Simulation summary

1. Rb3NaBe2F8 (P-3m1), Li substituting for Be, 25% Li: r²SCAN net spin magnetic moment per cell 1 μ_B, maximum spin magnetic moment on a single atom 0.258 μ_B
2. rhombohedral V2Sr3O8 (R-3m, No. 166), Sn substitutional on vanadium (Sn_V), 12.5% Sn: r²SCAN unit cell dimension a 5.658 Å, unit-cell edge length c 20.15 Å, average of the 4 shortest interatomic distances from the doping site 1.930 Å, ΔV/V (per-atom volumes) 1.917 %
3. trigonal ZnCdBeTe3 (P3m1, No. 156): r²SCAN ΔE_f -0.5 eV per atom
4. W2C (P-31m), Se substituting for C (site 1 of 2), 1 in 9: r²SCAN electronic density of states near the Fermi level (within about 0.4 eV) 0.499 states/eV per atom
5. Hg5O4Cl2 (Ibam), neutral Hg vacancy (site 1 of 3), 44-atom cell: r²SCAN calculated widest band gap in the vicinity of the Fermi level 0.833 eV, calculated HOMO-LUMO gap 0.000 eV
6. trigonal SnGe12Si3 (P3m1, No. 156), Al substitutional on Si (Al_Si) (site 2 of 3), 1 in 9: HSE06 calculated widest band gap in the vicinity of the Fermi level 0.363 eV, calculated HOMO-LUMO gap 0.000 eV
7. zinc-blende GaSb (F-43m), W substituting for Ga, 1 in 16: HSE06 calculated widest band gap in the vicinity of the Fermi level 0.504 eV, calculated HOMO-LUMO gap 0.000 eV [experiment: undoped GaSb (zinc blende, F-43m): band gap = 0.72 eV (300 K, optical absorption)]
8. monoclinic InLaSr2Te4 (P2/m, No. 10), neutral vacant In site (Va_In), 32-atom cell, from the pure elements: WC (remark: doubtful: it includes the strain energy of another functional's geometry) E_f 1.0 eV
9. perovskite VYO3 (Pnma, No. 62), Br substitutional on O (Br_O) (4-fold site), 1 in 24: GGA-PBEsol substitutional energy 6.0 eV
10. Sn2GeSi2 (P-1), As substituting for Ge, 1 in 6: PET-OMat-S (machine-learned potential) substitutional energy 0.2 eV
11. tetragonal Ir4Cr (I4/m, No. 87), (001) facet, 7.5 Å film: r²SCAN electronic density of states near the Fermi level (within about 0.2 eV) 1.057 states/eV per atom, spin polarisation near the Fermi level 29.79 %, maximum spin magnetic moment on a single atom 3.478 μ_B
12. hexagonal TiO (P-62m, No. 189), Li substitutional on Ti (Li_Ti) (3-fold site), 1 in 18: GGA-PBEsol substitutional energy 1.4 eV
13. tetragonal NiPt2Fe (P4/mmm, No. 123), Mn substitutional on Fe (Mn_Fe), 1 in 8: r²SCAN electronic density of states near the Fermi level (within about 0.4 eV) 0.590 states/eV per atom, spin polarisation near the Fermi level -51.10 %, net spin magnetic moment per cell 41.44 μ_B, maximum spin magnetic moment on a single atom 4.064 μ_B
14. tetragonal Ga5PAs2Sb2 (I-4m2, No. 119): SevenNet-0 (machine-learned potential) mean atomic volume 25 A^3/atom
15. Cu2MoSe4 (I-42m), W substituting for Mo, 1 in 5: r2SCAN+rVV10 substitutional energy 0.2 eV
16. CaYAgIn (F-43m): r2SCAN+rVV10 electronic density of states near the Fermi level (within about 0.4 eV) 0.481 states/eV per atom
17. tetragonal Ag2Au2Sr (I4/mmm, No. 139), (100) facet, 4.1 Å film: vdW-DF3-opt2 (remark: doubtful) electronic density of states near the Fermi level (within about 0.2 eV) 0.258 states/eV per atom
18. LiAuC2 (P-6m2): HSE06 calculated electronic band gap 2.3 eV
19. tetragonal AlMoW2 (P4_2/mmc, No. 131), Zn substitutional on Al (Zn_Al), 1 in 8: r²SCAN substitutional energy 1.0 eV
20. Sr2AgAl (P21/m): r2SCAN+D3(BJ)-ATM electronic density of states near the Fermi level (within about 0.2 eV) 0.614 states/eV per atom
21. trigonal PdRh2Mg6 (P-3m1, No. 164), (0001) facet, 16.9 Å film: HSE06 calculated electronic band gap 0.0 eV
22. Tl2HSBr (P21/m), (100) surface, 12.0 Å film: N12 calculated E_g^dir 2.330 eV
23. monoclinic SnMgSi2O6 (C2/c, No. 15), (001) facet, 5.1 Å film: rev-vdW-DF2 electron affinity (EA) 2.6 eV
24. MnPt2Al4 (R-3m), (0001) surface, 13.5 Å film: PBEsol+SOC γ_surf 1.6 J m⁻²
25. hexagonal Rb3OI (P6_3/mmc, No. 194), (11-20) facet, 7.7 Å film: LDA calculated E_g^dir 1.095 eV
26. InAl3N4 (P21), C substituting for N (site 1 of 4), 1 in 16: LDA (remark: doubtful: it includes the strain energy of another functional's geometry) substitutional energy 5.8 eV
27. GaAl2BN4 (I-4): r²SCAN electron effective mass 0.45 mₑ
28. wolframite-type NbScO4 (P2/c, No. 13), Li substitutional on Sc (Li_Sc), 1 in 8: HSE06 substitutional energy 9.6 eV
29. Fe3Si (P63/mmc), (0001) surface, 8.1 Å film: r²SCAN net magnetization 1.9 μ_B/atom
30. hexagonal Au2Pd3Sr (P6/mmm, No. 191), neutral Sr antisite on the Au site (Sr_Au), 36-atom cell: TASK electronic density of states near the Fermi level (within about 0.4 eV) 0.377 states/eV per atom
31. tetragonal NiRuSc2 (P4/mmm, No. 123), (110) facet, 6.7 Å film: BEEF-vdW vacuum work function 4.2 eV
32. Y3Sc2InN6 (C2/m), (100) surface, 10.0 Å film: r²SCAN calculated electronic band gap 1.1 eV